Computed values

ScBi₃V₂O₉ [C2/m] | PBEsol | net magnetic moment 0.09 μB per atom
Ru₆Cd₅P [Immm] | AM05 | density of states within about 0.4 eV of the Fermi level 1.120 states/eV per atom | spin polarisation near the Fermi level -1.54 % | largest spin moment on one atom 0.422 μB
WZnAl₂ [I-4m2] | LDA (remark: doubtful: it includes the strain energy of another functional's geometry) | energy relative to the I4/mmm structure 26.80 meV/atom
B20 RuSi, [110] axis strained by +2.4%, remaining dimensions unchanged | PET-OMAD-S (machine-learned potential) | energy relative to the unstrained cell 7.216 meV/atom | uniaxial stress, positive in tension 7.369 GPa
CuBiSeTe [R-3m] | rSCAN | calculated smallest direct gap 0.598 eV
Cr₄Cd₂CAs [P-3m1] | PBEsol (remark: not the ground state; doubtful) | volume 13.2 Å³ per atom
Zr₂SnSSe₅ [Cm], +1.6% equibiaxial strain in (001) | r²SCANh | calculated band gap 0.53 eV
Co₃Mo₂Al [P4/mmm] | HSE06 | density of states within about 0.2 eV of the Fermi level 0.325 states/eV per atom | shear modulus (Hill average) 160.8 GPa | Young's modulus (Hill average) 400.5 GPa | elastic constant C11 536.6 GPa | elastic constant C12 99.22 GPa | elastic constant C13 165.3 GPa
C5H8Cl8Ta2O5 [P21/c] | rVV10 (remark: doubtful) | mean electron effective mass 6.83 electron masses
Ta₆FeSb₂ [P-62m] | PBEsol | bulk modulus 197 GPa
Li₂InGaSe₂Te₂ [Aem2] | PBEsol | volume 27.7 Å³ per atom
HfNb₂Pd₁₅Si₃ [Cmmm], uniaxial strain ∥ [010]: -0.8% | HSE06 | density of states within about 0.4 eV of the Fermi level 0.443 states/eV per atom
PbGeIn₂F₁₀ [C2] | PBEsol | density 4.899 g/cm³ | mean distance to the nearest neighbour 2.061 Å | lattice constant a 9.062 Å | lattice constant b 7.010 Å | lattice constant c 8.079 Å | β of the conventional cell 112.5 °
Pd₈Se₇S [P1], under 1.5 GPa pressure | r²SCAN | volume 19.4 Å³ per atom
Na₂FeBr₄ [Cmmm], parallel magnetic moments | r²SCAN | volume 28.3 Å³ per atom
Pt₃AuGa₄ [P4/mmm] | PBEsol | volume 15.2 Å³ per atom
PtPd₆Cu [P4/mmm] | r²SCAN | density 12.74 g/cm³ | mean distance to the nearest neighbour 2.717 Å | lattice constant a 3.876 Å | lattice constant c 7.786 Å | mean distance from the Cu site to its 12 nearest neighbours 2.720 Å
La₂MnO₄ [Fmmm] | HSE06 | calculated band gap 0.00 eV
MgCd₂Sc₆Pb₃ [C2/m] | MACE-MPA-0 (machine-learned potential) | bulk modulus 57 GPa
famatinite Cu₃SbS₄ | r²SCAN | density of states within about 0.2 eV of the Fermi level 0.141 states/eV per atom
Co4Al3Si [R3] | HSE06 | density of states within about 0.2 eV of the Fermi level 0.402 states/eV per atom | shear modulus (Hill average) 113.1 GPa | Young's modulus (Hill average) 284.6 GPa | elastic constant C11 350.5 GPa | elastic constant C12 125.5 GPa | elastic constant C13 107.2 GPa
NaBaTiBiO6 [F-43m], -1% biaxial strain in the (001) plane | DD-RSH-CAM | calculated band gap 3.32 eV
Ru₂As₃P [Pm] | r²SCAN0 | calculated band gap 1.74 eV
AuAlS2 [I-42d] | PBEsol | volume 20.6 Å³ per atom
CaIn₂O₄ [R-3m] | rev-vdW-DF2 | formation energy -2.08 eV per atom
Ta₃PdAu₂ [P4/mmm] | SOGGA11 | calculated band gap 0.00 eV
Sr₂Pd₄As₃Pb [P-4m2], -1.5% equibiaxial strain in (110) | MACE-MPA-0 (machine-learned potential) | volume 21.3 Å³ per atom
K₅AgO₂Se [P4/mmm] | PBEsol | elastic constant C33 62.83 GPa | elastic constant C44 7.69 GPa | Poisson's ratio (Hill average) 0.300 | longitudinal speed of sound in a polycrystal 3.888 km/s | transverse speed of sound in a polycrystal 2.077 km/s | elastic Debye temperature 227.9 K
Si₃Ge₄ [C2/m], under 2 GPa pressure | GFN1-xTB (tight binding) | hole mass (harmonic mean over directions) 0.170 m_e
HfPt [Pmma] | WC (remark: doubtful: it includes the strain energy of another functional's geometry) | formation energy -0.98 eV per atom [observed: HfPt (Cmcm): formation enthalpy -226 kJ/mol, or -1.171 eV/atom (experimental value quoted from Gachon et al.)]
NaInAsH [P63mc] | r²SCAN | lowest optical phonon at the zone centre (negative if imaginary) 41.83 cm⁻¹
CdSc2SnO6 [R3], on the lattice of MgSc2SnO6 | HSE06 | calculated smallest direct gap 4.662 eV | hole mass (harmonic mean over directions) 1.666 m_e